With MACE-MPA-0 (machine-learned potential), we obtain for Cr2Fe (No. 63) (remark: without LO-TO splitting) a top zone-centre optical mode of 243 1/cm. With MACE-MPA-0 (machine-learned potential), we obtain for HgGaSe (No. 187) an atomic volume of 31.5 A^3/atom. Calculations on MgZr3N4 (No. 139) with GGA-PBEsol yield a lowest q = 0 optical phonon frequency ν_opt (minus sign if imaginary) of 198.1 1/cm, an e-ph resistivity at room temperature (I ∥ ab) of 14.75 μΩ·cm, a c-axis ρ_e-ph at room temperature of 29.56 μΩ·cm, an EPC constant λ of 0.510 and an electron mean free path at room temperature of 7.377 nm. With WC, we obtain for Ce2N2Te (No. 164) a calculated VBM–CBM gap of 0.31 eV. Calculations on ordered Hg0.25Zn0.5Cd0.25S0.25Se0.75 (No. 8) with r²SCAN (remark: without LO-TO splitting) yield a top zone-centre optical mode of 270 1/cm. With PET-MAD-S 1.6 (machine-learned potential), we obtain for Mo2RhCo (Pmmm) (+2.4% uniaxial strain along [001]) (remark: without LO-TO splitting) a top zone-centre optical mode of 234 1/cm. Calculations on ZrSiO4 (No. 141) with r²SCAN (remark: without LO-TO splitting) yield a top zone-centre optical mode of 1014 1/cm. Measurements on ZrSiO4 (I41/amd) find a highest zone-centre phonon of 1008 cm⁻¹ (zircon, tetragonal, Raman spectroscopy). With r²SCAN, we obtain for Cd2Mg5S7 (No. 160) an average electron effective mass of 0.26 m0. With HSEsol, we obtain for PtAg3 (Pm-3m) (+3% uniaxial strain along [111]) (remark: doubtful: differences from other cells or methods may come from unequal k-meshes, smearings or other settings; without LO-TO splitting) a top zone-centre optical mode of 185 1/cm. With LDA, we obtain for LuCuO2 (No. 166) a static dielectric constant of 10.8. With optB86b-vdW, we obtain for LaCu2Ga3 (No. 191) a D(E) averaged from about 0.2 eV below to about 0.2 eV above E_F of 0.316 states/eV per atom. With MS2, we obtain for BaMgGaSn2 (I-4m2) a calculated VBM–CBM gap of 0.00 eV. Calculations on BaCoIn3 (No. 221) with HSE yield an atomic volume of 25.3 A^3/atom. With HSE, we obtain for TiZr2Ru (No. 139) (remark: doubtful: it includes the strain energy of another functional's geometry) a formation enthalpy of -0.37 eV atom⁻¹. Calculations on AgPdP (No. 216) with rMS-RPBEl yield a formation enthalpy of -0.02 eV atom⁻¹. With MACE-MPA-0 (machine-learned potential), we obtain for SnSbAsO6 (No. 149) (remark: without LO-TO splitting) a top zone-centre optical mode of 635 1/cm.